Computed values

tetragonal Ag1 Co1 Y2 (space group P4/mmm) was studied in DFT (PBE), where its net moment equals 0.13 μB/atom.
Within DFT (PBE), hexagonal Al9 Sn1 V3 (space group P6_3/mmc) is found to have a net moment of 0.00 μB/atom.
Within rev-vdW-DF2, monoclinic Cl2 In1 P2 V1 (space group Pm) is found to have a net moment of 0.33 μB/atom.
trigonal lithium hexafluoromanganate(IV) (Li2MnF6) (space group P-31c) (FM ordering) was studied in DFT (PBE), where its net moment equals 0.33 μB/atom.
Within r2SCAN meta-GGA, α-cobalt (-4.5% equibiaxial strain in (0001)) is found to have a net moment of 1.78 μB/atom. In experiments on unstrained Co (P63/mmc), the saturation moment per atom is 1.72 μB (from saturation magnetisation).
orthorhombic Hf2 Mo1 O8 Zr1 (space group Pmm2) was studied in DFT (PBE), where its net moment equals 0.17 μB/atom.
tetragonal Hg3 Mn1 (space group P4/mmm) was studied in DFT (PBE), where its net moment equals 0.00 μB/atom.
Within r2SCAN+rVV10, cubic La1 Ni2 (space group Fd-3m) (lattice fixed to that of ZrNi2) is found to have a net moment of 0.00 μB/atom.
Within DFT-LDA, monoclinic copper cobalt tin selenide (Cu2CoSnSe4) (space group C2) (+3% equibiaxial strain in (001)) is found to have a net moment of 0.00 μB/atom.
hexagonal Co6 Ge5 Si1 Ti1 (space group P6mm) was studied in DFT (PBE), where its net moment equals 0.03 μB/atom.
Within DFT (PBE), cubic Hf1 O6 Pb1 Ru1 Sn1 (space group F-43m) is found to have a net moment of 0.20 μB/atom.
NiAs-type chromium monotelluride (-1.2% equibiaxial strain in (11-20)) was studied in DFT (PBEsol), where its net moment equals 1.65 μB/atom. Experiment gives unstrained CrTe (NiAs-type hexagonal, P63/mmc) a saturation moment per atom of 1.15 μB (2 K, vibrating sample magnetometry).